First-principles data

According to PET-MAD-S 1.6+D3(BJ) (machine-learned potential), GeSiN2O (space group Cm) (-2.4% biaxial strain in the (100) plane) has a volume of 12 Å³ per atom.

According to PET-MAD-S 1.6 (machine-learned potential), NaAu3S2 (space group C2/m) has a volume of 23 Å³ per atom.

At the LDA level, Zr₂CN (space group #12) shows a volume of 12 Å³ per atom.

At the PET-OMat-S (machine-learned potential) level, RuGe₂ (space group #225) shows a volume of 17 Å³ per atom.

At the PBEsol level, RuPdGe₂ (space group #26) shows a volume of 15 Å³ per atom.

At the PBEsol level, Sr2HfRuO6 (space group I4/m) (+0.8% uniaxial strain along [100]) shows a volume of 13 Å³ per atom.

At the MACE-MPA-0 (machine-learned potential) level, CaNiO₂ (space group #166) shows a volume of 12 Å³ per atom.

At the PBEsol level, InGaAs2 (space group Cm) (-2% biaxial strain in the (001) plane) shows a volume of 25 Å³ per atom.

At the GFN1-xTB (tight binding) level, ZrSi5N8 (space group Pm) (-1.5% biaxial strain in the (010) plane) shows a volume of 12 Å³ per atom.

At the PBEsol level, FeCoMnNi (space group #47) (-2% uniaxial strain along [100]) shows a volume of 10 Å³ per atom.

At the MACE-MPA-0 (machine-learned potential) level, Sr2TiSnO6 (space group Fm-3m) (at 3 GPa) shows a volume of 13 Å³ per atom.

According to PET-OMat-S (machine-learned potential), Ru₂GeSi (space group #4) (+0.5% biaxial strain in the (001) plane) has a volume of 14 Å³ per atom.

According to PBEsol, AuIn₃Sn₄ (space group #12) (remark: doubtful: it relaxed to a cell whose proportions differ from the given one's by over 8%) has a volume of 27 Å³ per atom.

According to PET-OMat-S (machine-learned potential), Ba₂FeTaO₆ (space group #123) has a volume of 14 Å³ per atom.

At the PET-OMat-S (machine-learned potential) level, NiAl (space group #62) shows a volume of 12 Å³ per atom. In the lab, NiAl (Pm-3m) shows a volume of 11.96 Å³/atom (diffraction).

At the PBEsol level, Sc₅AlN₆ (space group #12) shows a volume of 11 Å³ per atom.

At the r2SCAN+rVV10 level, CdHgS₂ (space group #156) shows a volume of 25 Å³ per atom.

At the r²SCAN level, La₂IrIn₈ (space group #123) (+2.4% biaxial strain in the (001) plane) shows a volume of 26 Å³ per atom. When unstrained La2IrIn8 (P4/mmm) is measured, the volume is 24.79 Å³/atom (293 K, diffraction).

According to MACE-MPA-0 (machine-learned potential), BiTaO₄ (space group #65) has a volume of 15 Å³ per atom. When BiTaO4 (Pnna) is measured, the volume is 13.72 Å³/atom (diffraction).

According to SevenNet-0+D3(BJ) (machine-learned potential), vacancy-ordered double perovskite Rb₂SnBr₆ has a volume of 33 Å³ per atom.

At the PBEsol level, Au₅Ag (space group #10) (+1.2% biaxial strain in the (001) plane) shows a volume of 17 Å³ per atom.

At the PET-MAD-S 1.6 (machine-learned potential) level, PbF2 (space group P42/mnm) shows a volume of 21 Å³ per atom. In experiments on PbF2 (Fm-3m), the volume is 17.38 Å³/atom (diffraction).

According to PBEsol, MnZn₃ (space group #221) (remark: not the ground state) has a volume of 13 Å³ per atom. In the lab, it shows a volume of 14.38 Å³/atom (diffraction).

At the PET-OMat-S (machine-learned potential) level, InGaAl₂N₄ (space group #6) (-1% biaxial strain in the (001) plane) shows a volume of 12 Å³ per atom.

At the PET-OMat-S+D3(BJ) (machine-learned potential) level, β-Sb₂Te₃ (space group #12) (at 2 GPa) shows a volume of 29 Å³ per atom. As measured, Sb2Te3 (R-3m) at ambient pressure has a volume of 31.97 Å³/atom (302 K, diffraction).

At the PET-OMat-S (machine-learned potential) level, La₂FeAlO₆ (space group #148) (+1.2% uniaxial strain along [1-100]) shows a volume of 12 Å³ per atom.

According to r²SCAN, Cu₂AuCl₃ (space group #164) has a volume of 18 Å³ per atom.

At the LDA level, YAl4BN6 (space group P3m1) shows a volume of 10 Å³ per atom.

At the PBEsol level, rock-salt CdS (space group Fm-3m) (started as Pmmn) shows a volume of 20 Å³ per atom. As measured, CdS (F-43m) has a volume of 24.81 Å³/atom (diffraction).

According to PBEsol+D3(BJ), Ga₂SeS (space group #160) has a volume of 22 Å³ per atom.

According to PET-MAD-S 1.6 (machine-learned potential), Ti₃Al₅ (space group #47) (+3% biaxial strain in the (010) plane) has a volume of 16 Å³ per atom.

According to Stillinger-Weber (force field), Zn2SeTe (space group Pm) has a volume of 26 Å³ per atom.